{"compound": "Y₂O₃(0001) slab", "space_group": "R3̄c", "system": "d_slab = 10.1 Å", "method": "HSE06", "theoretical min. direct gap [eV]": 3.523, "experimental value": "bulk Y2O3 (cubic, Ia-3): band gap = 5.6 eV"}
{"compound": "InGaO₃(112̄0) slab", "space_group": "R3c", "system": "d_slab = 10.5 Å", "method": "HSE06@PBE", "theoretical min. direct gap [eV]": 2.941, "experimental value": "bulk InGaO3 (β-Ga2O3 type, C2/m): band gap = 3.3 eV (approximate)"}
{"compound": "wurtzite ZnS", "space_group": "P6₃mc", "method": "PBE+D3", "theoretical min. direct gap [eV]": 2.289, "experimental value": "band gap = 3.91 eV (2H, 2 K, gap at Gamma)"}
{"compound": "WMo₂S₆", "space_group": "Cm", "system": "isolated sheet, 2L", "method": "PBEsol", "theoretical min. direct gap [eV]": 1.579}
{"compound": "BeO", "space_group": "P42/mnm", "system": "(001) surface, 6.7 Å film", "method": "HSEsol", "theoretical min. direct gap [eV]": 6.851, "experimental value": "bulk BeO (wurtzite, P63mc): band gap = 10.6 eV"}
{"compound": "zinc-blende GaN(110) slab", "space_group": "F4̄3m", "system": "d_slab = 11.0 Å", "method": "LDA", "theoretical min. direct gap [eV]": 1.699, "experimental value": "bulk GaN (zincblende, F-43m): band gap = 3.3 eV (0 K, direct)"}
{"compound": "Ca₄ZnO₅(110) slab", "space_group": "I4/m", "system": "d_slab = 21.1 Å", "method": "HSE06@PBE", "theoretical min. direct gap [eV]": 3.751}
{"compound": "hexagonal-diamond Ge(101̄0) slab", "space_group": "P6₃/mmc", "system": "hydrogen-terminated film, 13.9 Å thick", "method": "HSE06", "theoretical min. direct gap [eV]": 1.256}
{"compound": "SrBr₂(100) slab", "space_group": "Pnma", "system": "d_slab = 5.8 Å", "method": "PBE", "theoretical min. direct gap [eV]": 4.561}
{"compound": "BiSbSTe₂", "space_group": "R3m", "system": "isolated sheet, layer count 1", "method": "MS2", "theoretical min. direct gap [eV]": 1.267}
{"compound": "ScZnInO₄(112̄0) slab", "space_group": "R3m", "system": "d_slab = 6.9 Å", "method": "PBE", "theoretical min. direct gap [eV]": 1.787}
{"compound": "phenacite-type Ge₃N₄(0001) slab", "system": "d_slab = 4.7 Å", "method": "HSE06@PBE", "theoretical min. direct gap [eV]": 1.286}